First-principles data

Cu$_{2}$Ga$_{2}$Y [P4/nmm], V$_{\mathrm{Ga}}^{0}$ (5-fold site), supercell of 30 atoms | r²SCAN | density of states N(E) averaged over approximately E$_{F}$ ± 0.4 eV: 0.480 states/eV per atom
Sr2Ir3AgGe4 [C222] | HSE | density of states N(E) averaged over approximately E$_{F}$ ± 0.4 eV: 0.491 states/eV per atom
ordered In$_{0.75}$Ga$_{0.25}$Sb [C2], Se$_{\mathrm{Sb}}$ (site 1 of 2), 1 in every 12 substituted | HSEsol | density of states N(E) averaged over approximately E$_{F}$ ± 0.4 eV: 0.352 states/eV per atom
Nb$_{14}$PtRu [Cmmm], V$_{\mathrm{Nb}}^{0}$ (site 6 of 6), supercell of 32 atoms | r²SCAN | density of states N(E) averaged over approximately E$_{F}$ ± 0.4 eV: 0.942 states/eV per atom
Ag$_{5}$Al$_{3}$ [C2/m], V$_{\mathrm{Ag}}^{0}$ (site 2 of 3), supercell of 24 atoms | GGA-PBEsol | density of states N(E) averaged over approximately E$_{F}$ ± 0.4 eV: 0.263 states/eV per atom
Ir2Ga9 [Pc] | GGA-PBEsol | density of states N(E) averaged over approximately E$_{F}$ ± 0.4 eV: 0.227 states/eV per atom
Ag$_{2}$Au$_{2}$Mg$_{3}$ [C2/m] | MS-PBEl | density of states N(E) averaged over approximately E$_{F}$ ± 0.4 eV: 0.266 states/eV per atom
CuFeSb [R$\bar{3}$m] | HSE12 | density of states N(E) averaged over approximately E$_{F}$ ± 0.4 eV: 0.293 states/eV per atom | spin polarisation near the Fermi level: -16.42 % | largest on-site spin moment: 3.078 μB; vs measured: CuFeSb (P4/nmm): ordered moment = 1.5 μB (for Fe, neutron powder diffraction)
ClMo$_{6}$S$_{15}$Zr$_{2}$ [P1] | r²SCAN+D3(BJ) | density of states N(E) averaged over approximately E$_{F}$ ± 0.4 eV: 0.238 states/eV per atom
Co$_{3}$MnSe$_{4}$ [P$\bar{4}$3m], Cr$_{\mathrm{Mn}}$, 1 in every 4 substituted | r²SCAN (remark: doubtful) | density of states N(E) averaged over approximately E$_{F}$ ± 0.4 eV: 0.578 states/eV per atom | spin polarisation near the Fermi level: 12.46 % | M$_{tot}$ per cell: 6.975 μB | largest on-site spin moment: 2.723 μB
ScSi2 [C2/c], Hf substituting for Sc, 1 in 16 | r²SCAN | density of states N(E) averaged over approximately E$_{F}$ ± 0.4 eV: 0.360 states/eV per atom
Sr4MgZn3 [Pmm2], neutral Mg-on-Sr antisite (next to 7 Zn), 32-atom cell | optPBE-vdW | density of states N(E) averaged over approximately E$_{F}$ ± 0.4 eV: 0.880 states/eV per atom
Ca$_{2}$S$_{6}$Y$_{3}$ [C2/m], Ca$_{\mathrm{Y}}^{0}$ (site 1 of 2), supercell of 33 atoms | GGA-PBEsol | density of states N(E) averaged over approximately E$_{F}$ ± 0.4 eV: 0.186 states/eV per atom
C$_{3}$Hf$_{2}$Zr [P$\bar{3}$m1], V$_{\mathrm{Zr}}^{0}$, supercell of 36 atoms | HISS | density of states N(E) averaged over approximately E$_{F}$ ± 0.4 eV: 0.223 states/eV per atom
Mg$_{2}$Pt$_{3}$Sc$_{2}$ [R$\bar{3}$m], Pt$_{\mathrm{Sc}}^{0}$, supercell of 49 atoms | HSE12s | density of states N(E) averaged over approximately E$_{F}$ ± 0.4 eV: 0.393 states/eV per atom
GaRh$_{3}$Sc$_{2}$ [P$\bar{3}$m1], V$_{\mathrm{Sc}}^{0}$ (site 1 of 3), supercell of 36 atoms | HSE | density of states N(E) averaged over approximately E$_{F}$ ± 0.4 eV: 0.245 states/eV per atom
AsGeLa$_{2}$Ni$_{2}$ [P$\bar{6}$m2], In$_{\mathrm{Ge}}$, 1 in every 4 substituted | GGA-PBEsol | density of states N(E) averaged over approximately E$_{F}$ ± 0.4 eV: 0.731 states/eV per atom
B2 PdAl [Pm-3m], Zr substituting for Pd, 1 in 16 | r²SCAN | density of states N(E) averaged over approximately E$_{F}$ ± 0.4 eV: 0.400 states/eV per atom
AlCuGaTa [Pmmm], Cu$_{\mathrm{Ta}}^{0}$, supercell of 32 atoms | r²SCAN+SOC | density of states N(E) averaged over approximately E$_{F}$ ± 0.4 eV: 0.267 states/eV per atom
HfZrTiTe6 [P3m1], neutral Zr interstitial, 36-atom cell | r²SCAN+SOC | density of states N(E) averaged over approximately E$_{F}$ ± 0.4 eV: 0.445 states/eV per atom
TiTa5W6 [Immm] | HSE | density of states N(E) averaged over approximately E$_{F}$ ± 0.4 eV: 0.757 states/eV per atom
GaTi$_{3}$Zn$_{2}$ [C2/m] | GGA-PBEsol | density of states N(E) averaged over approximately E$_{F}$ ± 0.4 eV: 0.889 states/eV per atom
Mo9Pt2Ag [P2/m] | GGA-PBEsol | density of states N(E) averaged over approximately E$_{F}$ ± 0.4 eV: 0.784 states/eV per atom
Co$_{6}$TaW$_{3}$ [P1] | r²SCAN | density of states N(E) averaged over approximately E$_{F}$ ± 0.4 eV: 0.799 states/eV per atom | Ta$_{2}$Co$_{3}$–W$_{2}$Co$_{3}$ mixing energy (Fdd2 endmembers as reference): -1.256 meV atom⁻¹
CaSbSc [P4/nmm] | r²SCAN+SOC | density of states N(E) averaged over approximately E$_{F}$ ± 0.4 eV: 0.815 states/eV per atom
MoNiRuW [Pmm2] | r²SCAN | density of states N(E) averaged over approximately E$_{F}$ ± 0.4 eV: 0.932 states/eV per atom
GeMn$_{4}$Os [Cmmm] | GGA-PBEsol (remark: doubtful: it relaxed to a cell whose proportions differ from the given one's by over 8%) | density of states N(E) averaged over approximately E$_{F}$ ± 0.4 eV: 1.150 states/eV per atom | spin polarisation near the Fermi level: -1.66 % | largest on-site spin moment: 1.874 μB
Al$_{4}$Au$_{3}$MgSr$_{2}$ [P$\bar{4}$m2], Au$_{\mathrm{Al}}^{0}$ (site 2 of 3), supercell of 30 atoms | mBEEF | density of states N(E) averaged over approximately E$_{F}$ ± 0.4 eV: 0.476 states/eV per atom
Pt$_{3}$Se$_{10}$SnZr [P3m1], V$_{\mathrm{Se}}^{0}$ (site 5 of 10), supercell of 45 atoms | r²SCAN+D3(BJ) | density of states N(E) averaged over approximately E$_{F}$ ± 0.4 eV: 0.147 states/eV per atom
FeNi$_{2}$ [P$\bar{3}$m1] | GGA-PBEsol | density of states N(E) averaged over approximately E$_{F}$ ± 0.4 eV: 1.107 states/eV per atom | spin polarisation near the Fermi level: -39.73 % | largest on-site spin moment: 2.488 μB
La$_{2}$Pd$_{5}$Si$_{2}$ [P4/mmm] | BEEF-vdW | density of states N(E) averaged over approximately E$_{F}$ ± 0.4 eV: 0.467 states/eV per atom
CaCu6As2 [P4/mmm] | r²SCAN+SOC | density of states N(E) averaged over approximately E$_{F}$ ± 0.4 eV: 0.313 states/eV per atom